We ran rVV10 on FeNi2Ga [P4/mmm] (at 7.5 GPa) and found that its magnetic moment per atom is 0.76 μ_B/atom. As measured, FeNi2Ga (orthorhombic martensite) at ambient pressure has a saturation moment per atom of 0.792 μB (5 K). We ran PBEsol on TaNi7 [C2/m] (spins antiparallel between neighbouring (010) planes) and found that its magnetic moment per atom is 0.00 μ_B/atom. When quaternary Heusler CrFeCoGe [F-43m] (+1.6% biaxial strain in the (001) plane, other dimensions held) is calculated with SCAN+rVV10 (remark: doubtful: the cells may be in different spin or electronic states, so their differences needn't come from the stated change), the magnetic moment per atom is 0.64 μ_B/atom. In the lab, unstrained CrFeCoGe (F-43m) shows a saturation moment per atom of 0.7625 μB (polycrystal, 1.8 K, VSM). We ran r²SCAN on CsNiO2 [Cmcm] (spins antiparallel between neighbouring (110) planes) and found that its magnetic moment per atom is 0.00 μ_B/atom. When Fe3Pd [Immm] is calculated with mBEEF, the magnetic moment per atom is 2.23 μ_B/atom. We ran HSE06 on RbErS2 [R-3m] (-2% uniaxial deformation along [1-100]) and found that its magnetic moment per atom is 0.75 μ_B/atom. We ran PBEsol on ZnIrF6 [P-31c] and found that its magnetic moment per atom is 0.12 μ_B/atom. We ran r²SCAN on Mn2MoN [R3m] (+2% biaxial strain in the (11-20) plane) and found that its magnetic moment per atom is 1.15 μ_B/atom. We ran PBEsol on Fe3Co4Ga [P4/mmm] and found that its magnetic moment per atom is 1.76 μ_B/atom. When Zr2VS4Se2 [P3m1] is calculated with rev-vdW-DF2, the magnetic moment per atom is 0.10 μ_B/atom. We ran TM on Mn4Fe2GeSi [P-4m2] (remark: doubtful) and found that its magnetic moment per atom is 0.50 μ_B/atom. We ran LDA on Ni7Au2 [P-62m] and found that its magnetic moment per atom is 0.45 μ_B/atom.